CuInSiSe4 (I-4) / r²SCAN / lattice constant a: 5.834 Å / c-axis length: 10.36 Å / theoretical density: 4.917 g/cm3 / nearest-neighbor distance averaged over all atoms: 2.356 Å
Pd3InSnSe2 (R-3m) / LDA / cell volume per atom: 18.7 Å³/atom
LaGe5 (Immm) / r²SCAN+rVV10 / electronic DOS in a window of about ±0.4 eV centered on the Fermi energy: 0.386 states/eV per atom
GaAsO3 (R3m) / MACE-MPA-0 (machine-learned potential) / enthalpy of formation: -1.61 eV atom⁻¹
Ba2N2H (C2/c), -2% biaxial strain in the (001) plane / GGA-PBEsol (remark: without LO-TO splitting) / ω_max(Γ): 1340 cm-1
Cs2Ag2SeTe (P-6m2) / HISS / m_e*: 0.17 m0
TiRu6Rh (Fm-3m) / HISS / electronic DOS in a window of about ±0.2 eV centered on the Fermi energy: 0.836 states/eV per atom
Cu2SnGeO6 (Pmm2) / HSE06+D3(BJ) (remark: not the ground state) / enthalpy of formation: -1.18 eV atom⁻¹
Nb2O5 (C2/m), +0.8% uniaxial strain along [100] / HSE / calculated energy band gap: 4.00 eV [observed: unstrained Nb2O5 (amorphous): band gap 3.4 eV]
CdNbAu2 (P4/mmm) / GGA-PBEsol / electronic DOS in a window of about ±0.2 eV centered on the Fermi energy: 0.605 states/eV per atom / average electron speed at the Fermi level: 6.082 10⁵ m/s / arithmetic mean of the Voigt and Reuss shear moduli: 43.68 GPa / Young's modulus (Voigt–Reuss–Hill average): 119.3 GPa / c11: 192.7 GPa / c12: 117.7 GPa
AgNCO (P21/m), -4.5% uniaxial strain along [100] / LDA (remark: doubtful: it relaxed to a cell whose proportions differ from the given one's by over 8%) / ΔE vs. the undeformed cell: 3.695 meV per atom / uniaxial tensile stress (negative in compression): -1.975 GPa
BeCd4Te5 (I-4) / mBEEF / directional harmonic mean hole mass ⟨1/m_h*⟩⁻¹: 0.253 m0
CaAlNi4 (F-43m), on the lattice of CaMgNi4 / HSEsol (remark: without LO-TO splitting) / ω_max(Γ): 310 cm-1
3R-TaSe2 (R3m), at 6 GPa / rVV10 / cell volume per atom: 20.7 Å³/atom [observed: TaSe2 (P63/mmc) at ambient pressure: volume 21.58 Å³/atom (diffraction)]
ScTl2InCl6 (R3), +1.5% uniaxial strain along [1-100] / LC-ωPBE / calculated direct band gap: 8.560 eV
SnGe3O4 (P1) / rVV10 / calculated energy band gap: 1.76 eV